First-principles data

CaTe2O5 (P21/c), cell and ions relaxed in r2SCAN+rVV10
functional: DFT-r2SCAN
electronic part of the relative permittivity (εel): 3.66

indium(III) telluride (In2Te3) (Imm2)
functional: HSE06+D3
ΔHf: -0.4 eV/atom
observed: In2Te3 (F-43m): formation enthalpy -47 kcal/mol (298 K)

skutterudite EuOs4Sb12
functional: DFT-PBE
ΔHf: -0.1 eV/atom

HT-lithium cobalt oxide
functional: MS2
effective isotropic shear modulus μ: 102 GPa
polycrystalline Young's modulus E: 253 GPa
orientation-averaged Poisson's ratio: 0.242
elastic stiffness coefficient c11: 395 GPa
elastic stiffness coefficient c12: 108 GPa
elastic stiffness coefficient c13: 68.2 GPa
observed: shear modulus 80 GPa (pulse-echo ultrasound), Young's modulus 198 GPa (pulse-echo ultrasound), Poisson's ratio 0.24 (pulse-echo ultrasound)

Pb2VO2(SeO3)2Cl (P21)
functional: RPBE
remark: it relaxed far from the starting structure
ΔHf: -1.2 eV/atom

heptachromium tricarbide (Cr7C3) (Pnma)
functional: vdW-DF3-opt2
total magnetic moment per atom: 0.0 μB/atom

α-bismuth tantalate
functional: optB86b-vdW
average volume per atom: 14 Å^3/atom
observed: volume 13.72 Å³/atom (diffraction)

sylvanite (AgAuTe4)
functional: MS2
effective isotropic shear modulus μ: 22.4 GPa
polycrystalline Young's modulus E: 54.3 GPa
orientation-averaged Poisson's ratio: 0.214
elastic stiffness coefficient c11: 61.4 GPa
elastic stiffness coefficient c12: 22.9 GPa
elastic stiffness coefficient c13: 18.3 GPa

P2Se5 (P21/c)
functional: PBE0
a: 7.184 Å
lattice parameter b: 22.424 Å
unit-cell edge length c: 6.320 Å
beta: 115.18 deg

nickel orthovanadate (Ni3V2O8) (Cmce)
functional: DFT-r2SCAN
a: 5.876 Å
lattice parameter b: 11.369 Å
unit-cell edge length c: 8.194 Å
observed: a = 5.932, b = 11.385, c = 8.239 Å (299 K, diffraction, on the paper's own axes)

HgSb4S8 (C2/c)
functional: revPBE
remark: it relaxed far from the starting structure
a: 30.120 Å
lattice parameter b: 4.271 Å
unit-cell edge length c: 30.907 Å
beta: 103.46 deg

GaF3 (R-3c)
functional: vdW-DF2
a: 5.047 Å
unit-cell edge length c: 13.471 Å
observed: a = 5.012, c = 12.99 Å (293 K, diffraction)